DFT results

anatase-type SnO2, (001) biaxial strain, ε = +1.2% | GW (G0W0 from PBE) | calculated band gap: 3.0 eV; vs expt.: unstrained SnO2 (rutile, P42/mnm): band gap = 3.5 eV
hexagonal AgAlO2 (space group P6_3/mmc), (0001) biaxial strain, ε = +1% | HSE06@PBE | calculated band gap: 2.9 eV; vs expt.: unstrained AgAlO2 (β, cristobalite type): band gap = 2.95 eV
trigonal GaAlN2 (space group P3m1), ordered P3m1 structure with 17% unlike-atom pairs | DFT-PBE | calculated band gap: 2.4 eV
monoclinic InGa3PAs3 (space group Pm), uniaxial strain ∥ [010]: -2.25% | PBE0@PBE | calculated band gap: 1.5 eV
Ti4ZrN5 (space group R-3m), at 6 GPa | DFT-PBEsol | calculated band gap: 0.0 eV
orthorhombic La2TiNbO7 (space group Ama2) | DFT (LDA) | calculated band gap: 0.0 eV
trigonal CdZn3O4 (space group P3m1), (0001) biaxial strain, ε = +0.75% | DFT-PBEsol (remark: doubtful: the gap is so narrow that the bands may be crossed or inverted) | calculated band gap: 0.1 eV; vs expt.: CdZn3O4 (alloy, P63mc): band gap = 2.46 eV (film, near-band-edge luminescence)
monoclinic HfTi3O8 (space group C2/m) | DFT-PBEsol | calculated band gap: 1.9 eV
monoclinic Li2Pd2PtSN8 (space group C2/m), sheared by +0.75% between the [010] and [001] axes | DFT (r2SCAN) | calculated band gap: 0.0 eV
tetragonal W4VN5 (space group I4/m) | DFT (LDA) | calculated band gap: 0.0 eV
trigonal GeSi7C8 (space group P3m1) | HSE06@PBE | calculated band gap: 2.4 eV
hexagonal Y2GaAlO6 (space group P-6m2), at the lattice parameters of Sc2GaAlO6 | DFT-PBEsol | calculated band gap: 3.5 eV